{"formula": "2H-S₂Sn", "xc": "r²SCAN", "cell volume per atom [Å^3/atom]": 24.4}
{"formula": "ThCu2P2", "sg": "P-3m1", "xc": "r²SCAN", "cell volume per atom [Å^3/atom]": 18.1, "measured": "volume 18.18 Å³/atom (diffraction)"}
{"formula": "Cl₂S₄Sc₅", "sg": "P3m1, no. 156", "xc": "r²SCAN", "cell volume per atom [Å^3/atom]": 19.4}
{"formula": "CuNiTe₂ (copper nickel telluride)", "sg": "P-3m1, no. 164", "xc": "r²SCAN", "cell volume per atom [Å^3/atom]": 19.4}
{"formula": "MoSb2", "sg": "C2/m", "xc": "r2SCAN+rVV10", "cell volume per atom [Å^3/atom]": 21.2}
{"formula": "CuMgTiO4", "sg": "Imma", "xc": "r2SCAN+U", "cell volume per atom [Å^3/atom]": 10.9}
{"formula": "LuSbPo3", "sg": "Pnma", "xc": "r2SCAN+rVV10", "cell volume per atom [Å^3/atom]": 36.6}
{"formula": "Ti₂NbTe₆ (titanium niobium telluride)", "sg": "P-31m, no. 162", "xc": "r2SCAN+D4", "cell volume per atom [Å^3/atom]": 27.6}
{"formula": "Mg6Ge2C3", "sg": "Immm", "xc": "HSE", "cell volume per atom [Å^3/atom]": 18.3}
{"formula": "TiRu4BeSi2", "sg": "I41/amd", "xc": "r²SCAN", "cell volume per atom [Å^3/atom]": 12.4}
{"formula": "LiCa₂MgN₂ (lithium calcium magnesium nitride)", "sg": "R3m, no. 160", "xc": "r²SCAN", "cell volume per atom [Å^3/atom]": 17.0}
{"formula": "HfMgO₈Sb₂", "sg": "Immm, no. 71", "xc": "r²SCAN", "cell volume per atom [Å^3/atom]": 11.7}
{"formula": "AlSbTe₄Zn₄", "sg": "R3m, no. 160", "xc": "HSE06+D3", "cell volume per atom [Å^3/atom]": 27.7}
{"formula": "As₄Ba₂BrPr₃", "sg": "R-3m, no. 166", "xc": "r2SCAN+rVV10", "cell volume per atom [Å^3/atom]": 31.4}
{"formula": "C₂MgSi₂", "sg": "P6₃/mmc, no. 194", "xc": "HSE", "cell volume per atom [Å^3/atom]": 11.2}
{"formula": "HfSn₆S₈ (hafnium tin sulfide)", "sg": "Fm-3m, no. 225", "xc": "r²SCAN", "cell volume per atom [Å^3/atom]": 25.3}
{"formula": "Ca₃Ga₄C₆ (calcium gallium carbide)", "sg": "P6/mmm, no. 191", "xc": "r²SCAN", "cell volume per atom [Å^3/atom]": 16.0}
{"formula": "Ni2GaAl2", "sg": "I4mm", "xc": "r²SCAN", "cell volume per atom [Å^3/atom]": 12.5}
{"formula": "MgZn2Sb3", "sg": "P21/c", "xc": "r²SCAN", "cell volume per atom [Å^3/atom]": 26.8}
{"formula": "Mn₅Fe₂H₁₂ (manganese iron hydride)", "sg": "R3, no. 146", "xc": "r²SCAN", "cell volume per atom [Å^3/atom]": 7.8}
{"formula": "NaTiO₂ (sodium titanium oxide)", "sg": "P6₃/mmc, no. 194", "xc": "r²SCAN", "cell volume per atom [Å^3/atom]": 10.7}
{"formula": "Hf8Tl3PbC4", "sg": "R-3m", "xc": "r²SCAN", "cell volume per atom [Å^3/atom]": 17.8}
{"formula": "MgNb2O6", "sg": "R3", "xc": "r²SCAN", "cell volume per atom [Å^3/atom]": 12.2, "measured": "MgNb2O6 (Pbcn): volume 11.31 Å³/atom (diffraction)"}
{"formula": "CuGaP₄Si₂", "sg": "I-4, no. 82", "xc": "HSE", "cell volume per atom [Å^3/atom]": 18.5}